DFT (LDA) predicts that Rb₂PdO₂ (rubidium palladium oxide) (space group Immm) has a volume of 16.7 Å³/atom.

PET-MAD-S 1.6 (machine-learned potential) predicts that ScAgHfS₄ (scandium silver hafnium sulfide) (space group Imma) has a volume of 21.8 Å³/atom.

HISS+SOC gives the Sc-Pd-Al compound Sc₃Pd₂Al₄ (space group P6̄) a volume of 17.8 Å³/atom.

MACE-MPA-0 (machine-learned potential) gives MgRuNi₂C (magnesium ruthenium nickel carbide) (space group P4/mmm) a volume of 11.8 Å³/atom.

r2SCAN+rVV10 gives C₅RuSe₅ (space group C2/c) (pressurized to 8 GPa) a volume of 18.2 Å³/atom.

PET-OMAD-S (machine-learned potential) gives TaAs2 (space group C2/m) (-3% uniaxial strain along [010]) a volume of 17.4 Å³/atom.

DFT-PBEsol gives Fe3Co2Pt4Ni3 (space group P2/m) a volume of 12.4 Å³/atom.

DFT (r2SCAN) gives Lu4NO3 (space group Pm-3m) a volume of 12.8 Å³/atom.

WC gives wurtzite CdTe (space group P63mc) a volume of 33.9 Å³/atom. Measurements on CdTe (F-43m) find a volume of 34.01 Å³/atom (diffraction).

SCAN gives the Nb-W-Al compound Nb₂WAl (space group P4/mmm) a volume of 16.8 Å³/atom.

PET-MAD-S 1.6 (machine-learned potential) predicts that silver copper sulfide (AgCuS) (space group Cmcm) has a volume of 18.1 Å³/atom. When it is measured, the volume is 18.00 Å³/atom (diffraction).

hybrid DFT (HSE06) gives cubic MoBaO₃ a volume of 12.9 Å³/atom.